Calculated properties

B-Ta2O5 (C2/c), (001) surface, 8.1 Å film | HSEsol | calculated minimum vertical band gap 4.459 eV [measured: bulk Ta2O5 (Amm2): band gap = 4.0 eV (powder, diffuse reflectance)]
ordered Ga0.2Al0.8P (Imm2), (100) face, 3.9-Å-thick slab | revPBE+D3(BJ) | calculated minimum vertical band gap 2.285 eV
Sn2GeSe6 (C2/m), atomically thin sheet, 2L | PBE+D3 | calculated minimum vertical band gap 0.248 eV
TiSiC2 (P6_3mc) | HSE | calculated minimum vertical band gap 2.046 eV
stishovite (SiO2), (110) face, 8.8-Å-thick slab | HSE06@PBE | calculated minimum vertical band gap 5.621 eV [measured: bulk SiO2 (P42/mnm): optical gap = 8.75 eV (single crystal, 290 K, optical absorption threshold)]
K2PtS2 (Immm), (010) face, 13.7-Å-thick slab | RPBE | calculated minimum vertical band gap 1.202 eV
zinc-blende InSb, (110) face, 9.4-Å-thick slab | PBE+D3 | calculated minimum vertical band gap 0.811 eV [measured: bulk InSb (zincblende, F-43m): band gap = 0.18 eV (298 K)]
PbSnI6 (R3) | HSE06@PBE | calculated minimum vertical band gap 1.420 eV
cubic SrF2 (Fm-3m), (111) face, 13.2-Å-thick slab | HSE06@PBE | calculated minimum vertical band gap 8.488 eV
Bi2Te3 (R-3m) | GLLB-SC | calculated minimum vertical band gap 0.600 eV [measured: smallest direct gap = 0.18 eV]
wurtzite ZnTe, (11-20) face, 8.7-Å-thick slab | HSE | calculated minimum vertical band gap 2.858 eV [measured: ZnTe (P63mc): optical gap = 3.13 eV (nanostructure, 1.5 nm, (11-20) face, UV-Vis absorption)]
ordered Hg0.5Zn0.5F2, film, in (100) orientation,, ~10 Å thick ({110} of the parent tetragonal lattice), outermost F replaced by Cl | WC | calculated minimum vertical band gap 0.628 eV